DFT results

r2SCAN with spin–orbit coupling run on MnFe₂Ge (F4̄3m, #216) finished: spin magnetisation = 1.96 T [experiment: MnFe2Ge (alloy, P63/mmc): saturation moment per atom = 1.375 μB (saturation magnetization)]
r2SCAN with spin–orbit coupling run on Heusler Co2TiSn (Fm-3m) finished: spin magnetisation = 0.42 T [experiment: net moment = 0.492 μB/atom (at 5 K, by SQUID magnetometry, on a polycrystal)]
r2SCAN with spin–orbit coupling run on TaCo4Zn (F-43m) finished: spin magnetisation = 0.83 T
r2SCAN with spin–orbit coupling run on GaFe₄Nb (F4̄3m, #216) finished: spin magnetisation = 1.17 T
r2SCAN with spin–orbit coupling run on PtNi₆Sb (Fm3̄m, #225) finished: spin magnetisation = 0.44 T
r2SCAN with spin–orbit coupling run on TaMnFe4 (F-43m) finished: spin magnetisation = 1.79 T
r2SCAN with spin–orbit coupling run on Nb₂TiHf (F4̄3m, #216) finished: spin magnetisation = 0.21 T
r2SCAN with spin–orbit coupling run on CoMnVTi (P4mm, #99) finished: spin magnetisation = 0.25 T
r2SCAN with spin–orbit coupling run on InCo₄Sc (F4̄3m, #216) finished: spin magnetisation = 0.91 T
r2SCAN with spin–orbit coupling run on IrRhFeSc (F4̄3m, #216) finished: spin magnetisation = 0.91 T
r2SCAN with spin–orbit coupling run on Ti3VO8 (C222) finished: spin magnetisation = 0.08 T
r2SCAN with spin–orbit coupling run on AlCuFe₂ (I4/mmm, #139) finished: spin magnetisation = 1.21 T [experiment: AlCuFe2 (F-43m): saturation moment per atom = 0.825 μB (polycrystal, 5 K, SQUID magnetometry at 5 T)]